Task: estimate the SevenNet-l3i5 (machine-learned potential) result for BiTe (bismuth monotelluride) (space group Fm$\bar{3}$m, No. 225).
Answer: formation energy -0.08 eV atom⁻¹
Experimentally, BiTe (P-3m1) has a formation enthalpy of -34 kJ/mol (298 K, EMF of concentration cells).

Q: What does PET-OMat-S (machine-learned potential) give for N$_{3}$Nb$_{2}$Ta$_{4}$ (space group Cm, No. 8)?
A: The bulk modulus K is 271 GPa.

Task: estimate the PBE+D3(BJ) result for NbSnTe$_{4}$ (space group P$\bar{3}$m1, No. 164) (at the lattice parameters of VSnTe$_{4}$).
Answer: average nearest-neighbour interatomic distance 2.879 Å and average Nb-site bond length (6 nearest neighbors) 2.826 Å

Task: estimate the DFT (LDA) result for AuMgP (space group P$\bar{6}$2m, No. 189).
Answer: C33 141.5 GPa and C44 7.12 GPa

Task: estimate the DFT (LDA) result for Se$_{4}$TiZr (space group P$\bar{4}$m2, No. 115).
Answer: calculated bandgap 0.00 eV

Task: estimate the DFT-PBE result for Li$_{4}$N$_{4}$NbSc (space group P2/m, No. 10).
Answer: hole effective mass (harmonic mean over directions) 0.490 m_e

Task: estimate the GLLB-SC result for Ta2O5 (space group Cmmm) (+2.4% biaxial strain in the (010) plane).
Answer: calculated bandgap 4.19 eV
Experimentally, unstrained Ta2O5 (phase not stated) has a band gap of 3.9 eV.

Task: estimate the HSE06@PBE result for I$_{6}$NaPb$_{2}$Tl (space group P4/mmm, No. 123).
Answer: calculated bandgap 1.79 eV

Q: What does DFT-PBEsol give for CuRu (space group Cmmm, No. 65)?
A: The atomic volume is 12.8 Å^3/atom.

Task: estimate the GFN1-xTB (tight binding) result for NbSi3C2Ge2 (space group Amm2) (remark: doubtful: it relaxed to a cell whose proportions differ from the given one's by over 8%).
Answer: atomic volume 16.3 Å^3/atom

Q: What does DFT-PBE give for NaCuHfN2 (space group P-4m2)?
A: The atomic volume is 15.8 Å^3/atom.

Q: What does DFT (LDA) give for Ge$_{2}$S$_{5}$Sc$_{2}$ (space group P$\bar{3}$m1, No. 164)?
A: The lowest Γ-point phonon frequency excluding acoustic modes (imaginary reported as negative) is 35.46 1/cm.